| Formula | Space group | System | Method | Remark | Result | lab value |
|---|---|---|---|---|---|---|
| fcc copper | - | - | DFT (PBEsol) | - | density of states N(E) averaged over approximately E_F ± 0.2 eV 0.297 states/eV per atom; average band velocity magnitude at E_F 10.87 10⁵ m/s | - |
| Na2AgSn | P63/mmc, hexagonal | under uniaxial strain of +2.25% in the [0001] direction, other dimensions fixed | DFT (PBEsol) | - | density of states N(E) averaged over approximately E_F ± 0.2 eV 0.553 states/eV per atom | - |
| 1T-tantalum diselenide | P-3m1, trigonal | - | PBE+D3(BJ) | - | density of states N(E) averaged over approximately E_F ± 0.2 eV 0.484 states/eV per atom; average band velocity magnitude at E_F 5.712 10⁵ m/s | - |
| HfSnS2Se2 | - | isolated sheet, +0.8% in-plane biaxial strain | DFT (PBEsol) | - | density of states N(E) averaged over approximately E_F ± 0.2 eV 0.131 states/eV per atom; E_strained − E_unstrained 1.041 meV atom⁻¹; average in-plane stress (tensile positive) 0.596 N/m | - |
| Ti3MoSi3Ge | Pm | -1.5% biaxial strain in the (001) plane | DFT (PBE) | - | density of states N(E) averaged over approximately E_F ± 0.2 eV 0.609 states/eV per atom; E_strained − E_unstrained 5.123 meV atom⁻¹; average in-plane stress (tensile positive) -3.642 GPa | - |
| barium iron niobate | P4/mmm, tetragonal | uniaxially strained by +2% along [100] | DFT (PBEsol) | not the ground state | density of states N(E) averaged over approximately E_F ± 0.2 eV 0.272 states/eV per atom; spin polarization near the Fermi level -38.74 %; maximum spin magnetic moment on a single atom 3.325 Bohr magnetons; E_strained − E_unstrained 3.706 meV atom⁻¹; axial stress under uniaxial loading (tensile positive) 4.594 GPa | - |
| Nb2CSi | Pmmn, orthorhombic | at the lattice parameters of Hf2CSi | DFT (PBE) | - | density of states N(E) averaged over approximately E_F ± 0.2 eV 0.563 states/eV per atom | - |
| TiPtIr2Si4 | Pm | - | DFT (PBEsol) | - | density of states N(E) averaged over approximately E_F ± 0.2 eV 0.428 states/eV per atom | - |
| IrAgCuIn | Pmmm, orthorhombic | - | LAK | - | density of states N(E) averaged over approximately E_F ± 0.2 eV 0.250 states/eV per atom; average band velocity magnitude at E_F 7.600 10⁵ m/s | - |
| Pb2Si | Imm2, orthorhombic | external pressure of 4 GPa | WC | - | density of states N(E) averaged over approximately E_F ± 0.2 eV 0.158 states/eV per atom | - |
| divanadium nitride | I41/amd, tetragonal | under +3.38% shear between [110] and [001] | DFT (PBEsol) | - | density of states N(E) averaged over approximately E_F ± 0.2 eV 0.873 states/eV per atom; E_strained − E_unstrained 3.696 meV atom⁻¹; shearing stress 3.360 GPa | - |
| δ-Ni5Ga3 | - | under uniaxial strain of +3% in the [100] direction, other dimensions fixed | revPBE | - | density of states N(E) averaged over approximately E_F ± 0.2 eV 0.479 states/eV per atom | - |
| VWN2 | Pmn21 | +1.5% biaxial strain in the (001) plane | rev-vdW-DF2 | - | density of states N(E) averaged over approximately E_F ± 0.2 eV 0.664 states/eV per atom | - |
| CoMnCSe | Pmn21, orthorhombic | at the lattice parameters of CoMnCTe | optB86b-vdW | - | density of states N(E) averaged over approximately E_F ± 0.2 eV 0.570 states/eV per atom; spin polarization near the Fermi level -1.71 %; maximum spin magnetic moment on a single atom 2.567 Bohr magnetons | - |
| A15 V3Pd | Pm-3n | - | DFT-LDA | - | density of states N(E) averaged over approximately E_F ± 0.2 eV 1.489 states/eV per atom | - |
| PbSi4C4Sn | P3m1, trigonal | at the lattice parameters of GeSi4C4Sn | r2SCAN meta-GGA | - | density of states N(E) averaged over approximately E_F ± 0.2 eV 0.226 states/eV per atom | - |
| Ta2AsP | Imm2, orthorhombic | uniaxially strained by +0.5% along [010] | DFT (PBE) | - | density of states N(E) averaged over approximately E_F ± 0.2 eV 0.141 states/eV per atom; E_strained − E_unstrained 0.237 meV atom⁻¹; axial stress under uniaxial loading (tensile positive) 1.004 GPa | - |
| BC8 germanium | - | - | vdW-DF | - | density of states N(E) averaged over approximately E_F ± 0.2 eV 0.223 states/eV per atom; arithmetic mean of the Voigt and Reuss shear moduli 32.49 GPa; Hill Young's modulus E_H 78.51 GPa; ΔE vs. the cubic diamond phase 154.0 meV atom⁻¹ | Ge (Fd-3m): Young's modulus 130 GPa; Ge (diamond, Fd-3m): shear modulus 56.6 GPa (isotropic polycrystal average) |
| SrTiO2 | R3m, rhombohedral | - | vdW-DF-C09 | - | density of states N(E) averaged over approximately E_F ± 0.2 eV 0.614 states/eV per atom; average band velocity magnitude at E_F 2.370 10⁵ m/s; spin polarization near the Fermi level -15.93 %; maximum spin magnetic moment on a single atom 0.454 Bohr magnetons | - |
| ZrSnTe4 | P2/m, monoclinic | - | DFT-LDA | doubtful | density of states N(E) averaged over approximately E_F ± 0.2 eV 0.491 states/eV per atom | - |
| LiMnOS | P3m1, trigonal | - | r2SCAN meta-GGA | doubtful: the result may owe much to the strain of another method's geometry | density of states N(E) averaged over approximately E_F ± 0.2 eV 0.381 states/eV per atom; average band velocity magnitude at E_F 3.714 10⁵ m/s; spin polarization near the Fermi level 4.59 %; maximum spin magnetic moment on a single atom 2.967 Bohr magnetons | - |
| CrPAs | C2/m, monoclinic | under +4.5% shear between [010] and [001] | DFT (PBE) | - | density of states N(E) averaged over approximately E_F ± 0.2 eV 0.297 states/eV per atom; E_strained − E_unstrained 7.068 meV atom⁻¹; shearing stress 3.605 GPa | - |
| bcc barium | - | - | WC | - | density of states N(E) averaged over approximately E_F ± 0.2 eV 1.220 states/eV per atom; arithmetic mean of the Voigt and Reuss shear moduli 6.45 GPa; Hill Young's modulus E_H 15.75 GPa; stiffness matrix element C11 13.02 GPa; stiffness matrix element C12 7.59 GPa; stiffness matrix element C44 11.36 GPa | shear modulus 5 GPa, Young's modulus 12.65 GPa (bcc), C11 12.6 GPa (single crystal), C12 8 GPa (single crystal), C44 9.5 GPa (300 K, inelastic neutron scattering) |
| WCrSe6 | P4/mmm, tetragonal | - | SCAN | - | density of states N(E) averaged over approximately E_F ± 0.2 eV 0.584 states/eV per atom; spin polarization near the Fermi level 12.79 %; maximum spin magnetic moment on a single atom 2.551 Bohr magnetons | - |
| HfTiIr4 | F-43m, cubic | - | revPBE | - | density of states N(E) averaged over approximately E_F ± 0.2 eV 1.051 states/eV per atom | - |
| Pb2TiBiO6 | Fm-3m, cubic | external pressure of 4 GPa | DFT (PBE) | - | density of states N(E) averaged over approximately E_F ± 0.2 eV 0.205 states/eV per atom | - |
| CoMnP | P-62m | started as Amm2 | r2SCAN meta-GGA | - | density of states N(E) averaged over approximately E_F ± 0.2 eV 0.387 states/eV per atom; spin polarization near the Fermi level -47.01 %; maximum spin magnetic moment on a single atom 3.253 Bohr magnetons | - |
| PbTi2ZrO6 | P4/mmm | - | DFT (PBEsol) | - | density of states N(E) averaged over approximately E_F ± 0.2 eV 0.706 states/eV per atom; spin polarization near the Fermi level 10.07 %; maximum spin magnetic moment on a single atom 0.140 Bohr magnetons | - |
| NaLaIrO4 | I4mm, tetragonal | - | DFT (PBEsol) | - | density of states N(E) averaged over approximately E_F ± 0.2 eV 0.515 states/eV per atom | - |
| Pt3PdGeSi3 | Pm, monoclinic | (010)-plane biaxial strain: +1%, cell clamped out of plane | r2SCAN meta-GGA | - | density of states N(E) averaged over approximately E_F ± 0.2 eV 0.243 states/eV per atom; E_strained − E_unstrained 3.477 meV atom⁻¹; average in-plane stress (tensile positive) 3.619 GPa | - |
| CoPdSi2 | Pmm2 | on the lattice of CoNiSi2 | DFT (PBE) | - | density of states N(E) averaged over approximately E_F ± 0.2 eV 0.351 states/eV per atom; average band velocity magnitude at E_F 4.191 10⁵ m/s; spin polarization near the Fermi level -29.60 %; maximum spin magnetic moment on a single atom 0.307 Bohr magnetons | - |
| CuSe | P42/mmc | - | BLYP | - | density of states N(E) averaged over approximately E_F ± 0.2 eV 0.344 states/eV per atom; average band velocity magnitude at E_F 7.466 10⁵ m/s | - |